- orthorhombic MgBeC$_{4}$ (Cmmm): r²SCAN ΔH$_{f}$ 0.47 eV atom⁻¹
- WTiC (P-3m1): PET-MAD-S 1.6 (machine-learned potential) ΔH$_{f}$ -0.52 eV atom⁻¹
- trigonal TaAlSi (P3$_{2}$12): N12 ΔH$_{f}$ -0.48 eV atom⁻¹
- orthorhombic Nb$_{3}$C (Cmcm): GGA-PBEsol ΔH$_{f}$ -0.16 eV atom⁻¹
- orthorhombic NbSi (Cmcm): GGA-PBEsol ΔH$_{f}$ -0.65 eV atom⁻¹
- rhombohedral Cs$_{2}$MgC$_{2}$O$_{6}$ (R$\bar{3}$m): r²SCAN (remark: doubtful: it relaxed to a cell whose proportions differ from the given one's by over 8%) ΔH$_{f}$ -2.02 eV atom⁻¹
- orthorhombic Ga$_{5}$PAs$_{3}$Sb (Imm2): LAK (remark: doubtful: it includes the strain energy of another functional's geometry) ΔH$_{f}$ -0.42 eV atom⁻¹
- trigonal Mg$_{2}$HgZn$_{3}$Se$_{6}$ (P3m1): optB88-vdW (remark: doubtful: it includes the strain energy of another functional's geometry) ΔH$_{f}$ -0.81 eV atom⁻¹
- hexagonal LaGaAl (P6$_{3}$/mmc): HSE06 ΔH$_{f}$ -0.71 eV atom⁻¹
- Ca3W2N6 (I4/mmm): optB88-vdW (remark: doubtful: it includes the strain energy of another functional's geometry) ΔH$_{f}$ -1.16 eV atom⁻¹
- trigonal Ga$_{4}$Al$_{2}$NSb$_{5}$ (P3m1): vdW-DF-cx ΔH$_{f}$ 0.00 eV atom⁻¹
- tetragonal caesium lead triiodide (CsPbI$_{3}$) (I4/mcm): HSE06 ΔH$_{f}$ -1.21 eV atom⁻¹ [expt.: CsPbI3 (Pnma): formation enthalpy -538.9 kJ/mol (solution calorimetry in DMSO)]